DFT results

With DFT-r2SCAN, we obtain for Sb incorporated on the S sublattice (Sb_S) (10-fold site) in Sr2Bi2O2S3 in C2/m (1 in 9) a lattice constant a of 13.03 angstrom, a cell length b of 4.011 angstrom, a length of lattice vector c of 9.576 angstrom, an average bond length at the dopant site (10 nearest neighbors) of 3.345 angstrom and a relative variation of the volume per atom of 2.708 %. Calculations on PuOCl (plutonium oxychloride) in P4/nmm with DFT-r2SCAN yield a magnetization M of 1.7 Bohr magnetons per atom. With DFT-r2SCAN, we obtain for Y incorporated on the Hf sublattice (Y_Hf) in K2PbHfSe4 in P2/m (1 in 4) a lattice constant a of 7.410 angstrom, a cell length b of 4.154 angstrom, a length of lattice vector c of 7.922 angstrom, an average bond length at the dopant site (6 nearest neighbors) of 2.906 angstrom and a relative variation of the volume per atom of 0.831 %. Calculations on Sc6Au5Ga in Cmmm with HISS yield a near-Fermi-level density of states (DOS, window half-width ≈ 0.4 eV) of 0.401 states/eV per atom. Calculations on a (11-20) slab of NbAuAl in P-6m2 (13.1 Å film) with HSE12s yield a near-Fermi-level density of states (DOS, window half-width ≈ 0.2 eV) of 0.384 states/eV per atom. With DFT-PBEsol, we obtain for a neutral Nb vacancy (V_Nb) (next to 4 Nb and 4 W) in Nb3WMo2 in Cmmm (24-atom cell, from the pure elements) a formation energy of 3.7 eV. Calculations on BaAs2Te2Se6 in P-1 with PET-OMat-S (machine-learned potential) (remark: without LO-TO splitting) yield an ω_max(Γ) of 257 cm⁻¹. With PET-OMat-S (machine-learned potential), we obtain for Cu2HgSnS2Se2 in Fmm2 a G_VRH of 20.91 GPa, an aggregate Young's modulus Y (VRH) of 55.82 GPa and a VRH Poisson's ratio of 0.335. Calculations on ZrCo3Ni3Si6 in Cmm2 with LAK yield a magnetization M of 0.3 Bohr magnetons per atom. Calculations on N incorporated on the O sublattice (N_O) (next to 4 Lu) in Lu2Ir2O7 in Fd-3m (1 in 28) with r2SCAN+D3(BJ) yield a substitution energy of 5.0 eV. Calculations on the (101) surface of Y3RuNi2 in P4/mmm (12.7 Å film) with DFT (LDA) yield an E_vac − E_F of 2.9 eV. Calculations on Au5Sn4 in I4/m with WC yield a computed VBM–CBM gap of 0.0 eV. Calculations on SrCuGaSi2 in I-4m2 with r2SCAN+SOC yield a near-Fermi-level density of states (DOS, window half-width ≈ 0.2 eV) of 0.179 states/eV per atom. With r2SCAN+D3(BJ)-ATM+SOC, we obtain for a (100) slab of CdHgS2 in Pna21 (14.3 Å film) a VBM depth below vacuum of 5.9 eV. Calculations on an ultrathin sheet of Sn5S8Se2 in C2/m (1 layer) with HSE12+SOC yield a computed VBM–CBM gap of 2.0 eV. Measurements on bulk SnS1.6Se0.4 (alloy, P-3m1) find an optical gap of 1.9 eV (300 K, piezoreflectance). Calculations on a (100) surface slab of Hf4TiC5 (about 7 Å thick ({310} on the underlying cubic axes), with Si for the outermost C) with DFT-PBEsol yield an average nearest-neighbor distance of 2.117 angstrom, a separation of the outermost nuclei along the surface normal of 6.870 angstrom and a distance from a substituted site to the nearest host atom in the film of 1.905 angstrom.